Calculated properties

Ba2MgAs2 in Cmc2_1 / r2SCAN0 / theoretical bandgap energy: 2.34 eV
ZnHF in Pmn2_1, keeping the MgHF lattice / PBEsol / theoretical smallest direct gap: 2.909 eV
SiO2 in P2_1, under +1.5% shear between [100] and [010] / r2SCAN / CBM effective mass: 0.55 m0 [measured: SiO2 (amorphous): electron mass = 0.5 m_e (film, tunnelling effective mass, thermally grown thin oxide, Fowler-Nordheim tunnelling)]
Rb2MgCdF6 in Fm-3m, +2% (001) biaxial strain, out-of-plane dimension fixed / PBEsol / CBM effective mass: 0.51 m0
Ta6FeBi2 in P-62m / HSE06 / near-Fermi-level density of states (DOS, window half-width ≈ 0.2 eV): 0.476 states/eV per atom
AlGaP2Te4Se4 in P1, +1% uniaxial strain along [100], other dimensions held / PBEsol / CBM effective mass: 0.62 m0
In3GaP4O16 in C2 / PBEsol / CBM effective mass: 0.29 m0
Nb2Co2GaSb in I-42d / MACE-MPA-0 (machine-learned potential) / E_form: -0.30 eV atom⁻¹
Mg2Sc2Li in I4/mmm / PET-OMat-S (machine-learned potential) / E_form: 0.07 eV atom⁻¹
InCoSb in F-43m / OFR2 / near-Fermi-level density of states (DOS, window half-width ≈ 0.2 eV): 0.657 states/eV per atom / average Fermi velocity: 4.879 10⁵ m/s
Li5NBr2 in Immm, -1.5% equibiaxial strain in (001) / MACE-MPA-0 (machine-learned potential) / cell volume per atom: 17.0 Å³/atom
CuFeBr2I2 in C2 / PBEsol / CBM effective mass: 3.26 m0
tetragonal perovskite SrSnO3, under an applied pressure of 1.5 GPa / HSE06 / threshold energy for strong absorption (10 per micrometer): 5.346 eV / reflectivity R(λ = 589 nm): 9.403 % / refractive index at 589 nm: 1.885 / optical extinction coefficient at a wavelength of 589 nm: 0.000 / refractive index at 193 nm: 2.089 / optical extinction coefficient at a wavelength of 193 nm: 0.232
ZrMoWO8 in Cm, uniaxial strain ε = +1.5% along [010] / HSE06 / CBM effective mass: 0.85 m0
Hf5Zr3N8 in P2/m, -1.5% equibiaxial strain in (001) / r2SCAN / cell volume per atom: 11.5 Å³/atom
ZrCu3S4 in P-43m / PBEsol / lowest zone-center optical phonon frequency (negative if imaginary): 84.54 cm⁻¹
Sn3NbN in Pm-3m / revTPSS / theoretical bandgap energy: 0.00 eV
tetragonal SrTiO3, -3% (001) biaxial strain, out-of-plane dimension fixed / PBEsol (remark: without LO-TO splitting) / top zone-centre optical mode: 879 cm⁻¹ [measured: unstrained SrTiO3 (cubic perovskite, Pm-3m): highest zone-centre phonon = 546.1 cm⁻¹ (single crystal, 300 K, FTIR reflectivity)]
AsOF in P4_12_12 / HSE03 / theoretical smallest direct gap: 3.452 eV
In3B2Sb5 in C2/m / PET-MAD-S 1.6 (machine-learned potential) / lowest zone-center optical phonon frequency (negative if imaginary): -47.90 cm⁻¹
SbTeSe3 in P2_1/m / PBEsol / lowest zone-center optical phonon frequency (negative if imaginary): -50.10 cm⁻¹ / reflectivity R(λ = 589 nm): 47.73 % / refractive index at 589 nm: 3.519 / optical extinction coefficient at a wavelength of 589 nm: 2.550 / refractive index at 193 nm: 1.069 / optical extinction coefficient at a wavelength of 193 nm: 1.577
Sc6Sn2O in P-3m1 / PBEsol / theoretical bandgap energy: 0.00 eV
La6AsP4Bi in C2/m / PBEsol / near-Fermi-level density of states (DOS, window half-width ≈ 0.4 eV): 0.242 states/eV per atom
TiAgCuAl in F-43m / SCAN / near-Fermi-level density of states (DOS, window half-width ≈ 0.2 eV): 0.438 states/eV per atom / average Fermi velocity: 4.907 10⁵ m/s
Pb3In2O5Se in P4/mmm / HSE06 / theoretical bandgap energy: 0.63 eV
Rb2LiCrI6 in P-3m1 / HSE06 / theoretical bandgap energy: 1.93 eV
Sc3Ga2Al2N7 in R3m, uniaxial strain ε = -1.2% along [11-20] / HSE06 / cell volume per atom: 9.8 Å³/atom
NaGaAs in C2/m / revM11 / theoretical bandgap energy: 4.21 eV
r-BN in R3m, under an applied pressure of 1.5 GPa / rVV10 (remark: doubtful) / hole effective mass mh* harmonically averaged over directions: 0.927 m0
MoRhCoCu in F-43m / LDA (remark: not the ground state; doubtful) / cell volume per atom: 12.4 Å³/atom
Nb3Mn2Ag in P4/mmm / PBEsol / lowest zone-center optical phonon frequency (negative if imaginary): 75.89 cm⁻¹
NaCrHfTe4 in Cm, spins alternating (010) planes / PBEsol / cell volume per atom: 29.6 Å³/atom